crystal	symmetry	case	method	remark	result	lab value
AuScTi2O6	Pmm2	on the lattice of AuScZr2O6	PBEsol	-	average nearest-neighbor distance 1.894 Å; mean distance between the titanium site and the 6 closest atoms 2.096 Å	-
In₂GaAlO₆	Cm	-1.2% (100) biaxial strain	HSE06@PBE	-	calculated smallest direct gap 3.510 eV	-
Eu₃Co₁₁C₄	P6/mmm	-	PBE+U	-	lattice parameter along the a axis 5.186 Å; lattice parameter c 9.296 Å	-
β-indium(II) selenide	P6₃/mmc	-	r2SCAN+D4	without LO-TO splitting	highest optical phonon frequency at Γ 227 cm-1	highest zone-centre phonon 227 cm⁻¹ (micro-Raman at room temperature)
In2Al2NAs3	Pm	+2.4% uniaxial strain along [100], other dimensions held	LDA	-	mean density of states in a window of roughly ±0.2 eV centred on E_F 0.086 states/eV per atom; strain energy E_s 3.593 meV/atom; uniaxial stress (tension positive) 2.400 GPa	-
manganese monophosphide (MnP)	P6₃/mmc	-	PBEsol	not the ground state; doubtful: it relaxed to a cell whose proportions differ from the given one's by over 8%	mean density of states in a window of roughly ±0.2 eV centred on E_F 0.787 states/eV per atom; average v_F 3.217 10⁵ m/s; spin polarisation of the electronic states near the Fermi level 7.62 %; highest spin magnetic moment among all atomic sites 1.210 Bohr magnetons	MnP (Pnma): ordered moment 1.3 μB (for Mn)
HfTaV₂S₈	P2/m	-	LDA	doubtful: the cells may be in different spin or electronic states, so their differences needn't come from the stated change	total magnetic moment per atom 0.14 μB/atom	-
Cs₂HfBr₃I₃	R3m	-	r2SCAN	-	calculated density 4.702 g/cm^3; average nearest-neighbor distance 3.002 Å; lattice parameter along the a axis 8.149 Å; lattice parameter c 19.62 Å; mean distance between the hafnium site and the 6 closest atoms 2.730 Å	-